First-principles data

GGA-PBEsol predicts that TiSi2-type RuAl2(100) (3.5 Å film) has a theoretical energy band gap of 0.00 eV. As measured, bulk RuAl2 (Fddd) has a band gap of 0.3 eV (polycrystal, 95% dense, Arrhenius fit of resistivity above 500 K).
GGA-PBEsol gives Sc3Hf2ZrN6(010) (C2/m) (14.3 Å film) a theoretical energy band gap of 0.00 eV.
HISS gives MnCo5Ga2(100) (I4/mmm) (8.0 Å film) a theoretical energy band gap of 0.00 eV.
LDA gives Fe(0001) (R-3m) (19.3 Å film) a theoretical energy band gap of 0.00 eV. Experiment gives bulk Fe (Im-3m) a band gap of 0 eV (a metal, no gap).
r²SCAN predicts that Mn2VCo4Ga (Amm2) (remark: doubtful) has a theoretical energy band gap of 0.00 eV.
HSE gives the (001) surface of Ti2Nb3N5 (C2/m) (9.7 Å film) a theoretical energy band gap of 0.00 eV.
HSE gives the (100) surface of MgY4In3 (I4/mmm) (5.2 Å film) a theoretical energy band gap of 0.00 eV.
HSE gives Al3GaSb2As2 (Amm2) a theoretical energy band gap of 1.15 eV.
SCAN+rVV10 gives IrInO4(001) (P2/c) (10.6 Å film) a theoretical energy band gap of 0.00 eV.
BEEF-vdW predicts that Ni4In2SnBi5 (P-42m) has a theoretical energy band gap of 0.00 eV.
revTPSS gives MnSn4Te2Se3 (Cm) (remark: doubtful: the gap is so narrow that the bands may be crossed or inverted) a theoretical energy band gap of 0.05 eV.
HSEsol predicts that Sc2Rh6B (Fm-3m) has a theoretical energy band gap of 0.00 eV.
GGA-PBEsol gives NaBa2Sr2Ta3O12 (Fmmm) a theoretical energy band gap of 2.98 eV.
r2SCAN+D3(BJ)-ATM gives Nb5Mo3(110) (P4/mmm) (6.8 Å film) a theoretical energy band gap of 0.00 eV.
GGA-PBEsol gives Sr3MgIn(001) (Cmcm) (11.5 Å film) a theoretical energy band gap of 0.00 eV.
HSE predicts that LiCaSb(001) (Pnma) (12.3 Å film) has a theoretical energy band gap of 1.29 eV.
r²SCAN gives KMnF3 (P2_1/m) (remark: not the ground state) a theoretical energy band gap of 2.18 eV.
r2SCAN+SOC gives rock-salt YTe (Fm-3m) a theoretical energy band gap of 0.00 eV. In experiments on YTe (Fm-3m), the band gap is 0 eV (a metal, no gap).
HSE predicts that AgHg2BSe4(100) (I-4) (11.5 Å film) has a theoretical energy band gap of 1.17 eV.
WC gives a slab model of the (001) surface of WAl (about 12 Å thick ({100} on the underlying cubic axes), with Pt for the outermost Al) a theoretical energy band gap of 0.00 eV.
HSE03 predicts that SrCaGe (P4/nmm) has a theoretical energy band gap of 0.72 eV.
GGA-PBEsol predicts that a slab model of the (101) surface of Co3Ni2Al5 (about 11 Å thick ({510} on the underlying cubic axes), with Cu for the outermost Al) has a theoretical energy band gap of 0.00 eV.
HSE gives T-YNbO4(001) (8.2 Å film) a theoretical energy band gap of 5.39 eV. Measurements on bulk YNbO4 (C2/c) find a band gap of 4.1 eV.
PBEsol+DMFT gives VPt2Si3 (P-4m2) a theoretical energy band gap of 0.00 eV.